Simulation summary

Within MACE-MPA-0 (machine-learned potential), Fe2Co3Ga [P-3m1] (+3% biaxial strain in the (0001) plane) is found to have a cell volume per atom of 12.3 Å³/atom.
Ag2Sb2MnTe6 [C2/m] was studied in GGA-PBEsol, where its density of states N(E) averaged over approximately EF ± 0.4 eV equals 0.380 states/eV per atom, its spin polarization ratio near the Fermi energy equals 31.79 %, its G_VRH equals 19.12 GPa, its polycrystalline Young's modulus (Hill) equals 50.42 GPa, its maximum local spin moment equals 3.546 μB and its ν_VRH equals 0.318.
Fe2Ru9Cu [P4/mmm] (-0.75% biaxial strain in the (001) plane) was studied in r2SCAN meta-GGA (remark: doubtful), where its net magnetization equals 0.05 μB per atom.
In experiments on BiO2 (P21/m), the volume is 23.80 Å³/atom (298 K, diffraction). dibismuth tetroxide [I41/amd] was studied in MACE-MPA-0 (machine-learned potential), where its cell volume per atom equals 18.0 Å³/atom.
Pb3NiN2O [P4/mmm] was studied in SOGGA, where its cell volume per atom equals 16.6 Å³/atom.
cubic perovskite potassium manganese trichloride (-3% biaxial strain in the (111) plane, other dimensions held) was studied in GGA-PBEsol (remark: doubtful), where its CBM effective mass equals 2.24 m_e.
Within EAM (force field), Fe4CoPd2Ni [I4/mmm] (+2.4% biaxial strain in the (001) plane) is found to have a cell volume per atom of 12.6 Å³/atom.
lead zirconate titanate 50/50 [P4/mmm] was studied in DFT-LDA, where its cell volume per atom equals 12.8 Å³/atom.
vacancy-ordered double perovskite rubidium hexachlorostannate(IV) [Fm-3m] was studied in r2SCAN meta-GGA, where its ν_VRH equals 0.265, its isotropic aggregate VP equals 2.875 km/s, its speed of sound (shear waves, polycrystal) equals 1.625 km/s and its elastic Debye temperature θD equals 175.0 K.
Cu2ZnPbS2Se2 [Fmm2] was studied in optB86b-vdW, where its theoretical VBM–CBM gap equals 0.00 eV.
Within r2SCAN meta-GGA, IrPtCuAl3 [Pmm2] is found to have a cell volume per atom of 16.4 Å³/atom.
Within r2SCAN meta-GGA, dititanium carbide [P-3m1] is found to have a density of states N(E) averaged over approximately EF ± 0.2 eV of 0.708 states/eV per atom and a Fermi-surface average of vF of 2.682 10⁵ m/s.
Within r2SCAN meta-GGA, FeMn4Ni4 [I4/mmm] (remark: not the ground state; doubtful) is found to have a density of states N(E) averaged over approximately EF ± 0.2 eV of 1.188 states/eV per atom.
Within WC+SOC, PdAu [Pm-3m] is found to have a density of states N(E) averaged over approximately EF ± 0.2 eV of 0.774 states/eV per atom and a Fermi-surface average of vF of 4.110 10⁵ m/s.
Experiment gives CaCO3 (R-3c) a volume of 12.27 Å³/atom (diffraction). Within vdW-DF-cx, calcium carbonate [R32] is found to have a cell volume per atom of 12.5 Å³/atom.
MgSn3O4 [P4mm] (at 1 GPa) was studied in r2SCAN+D3(BJ), where its CBM effective mass equals 0.42 m_e.
Within r2SCAN meta-GGA, La2Ir3GaSi4 [P-4m2] (at 1.5 GPa) is found to have a lattice parameter along the a axis of 4.222 Å, a length of lattice vector c of 9.999 Å, a density of 9.655 g/cm^3, an average nearest-neighbor distance ⟨dNN⟩ of 2.590 Å, a distance from lanthanum to the closest atom in its first coordination shell of 3.198 Å and a distance from La to its farthest first-shell neighbor of 3.306 Å.
La2TiZnTa2O2 [P-4m2] was studied in r2SCAN meta-GGA, where its heat of formation equals -0.73 eV/atom.
Within HSE06 hybrid DFT, SrCd2F6 [C2/m] is found to have a cell volume per atom of 17.6 Å³/atom.
Within GGA-PBEsol, HfSnO4 [P-4m2] (at 9 GPa) is found to have a cell volume per atom of 10.7 Å³/atom.
quaternary Heusler CrFeCoGe [F-43m] (-1.6% biaxial strain in the (001) plane) was studied in r2SCAN+rVV10, where its cell volume per atom equals 11.2 Å³/atom.
As measured, NbAl3 (I4/mmm) has a formation enthalpy of -28.4 kcal/mol (298 K). Within DFT-LDA, L12 niobium trialuminide (remark: doubtful: it includes the strain energy of another functional's geometry) is found to have a heat of formation of -0.28 eV/atom.
HgMoIr2 [P4/mmm] was studied in r2SCAN meta-GGA, where its density of states N(E) averaged over approximately EF ± 0.2 eV equals 0.515 states/eV per atom and its Fermi-surface average of vF equals 6.462 10⁵ m/s.
SnPtS3Se [Pm] was studied in HSE06 hybrid DFT, where its lowest photon energy hν with α ≥ 10 μm⁻¹ equals 2.198 eV, its power reflection coefficient at 589 nm equals 36.48 %, its refractive index n (λ = 589 nm) equals 4.040, its extinction coefficient κ (λ = 589 nm) equals 0.205, its refractive index n (λ = 193 nm) equals 2.193 and its extinction coefficient κ (λ = 193 nm) equals 1.700.